WC gives SrC2 (P-1, #2) (remark: without LO-TO splitting) a maximum zone-center phonon frequency (no LO-TO splitting) of 1835 cm-1. Measurements on SrC2 (I4/mmm) find a highest zone-centre phonon of 1852 cm⁻¹ (Raman).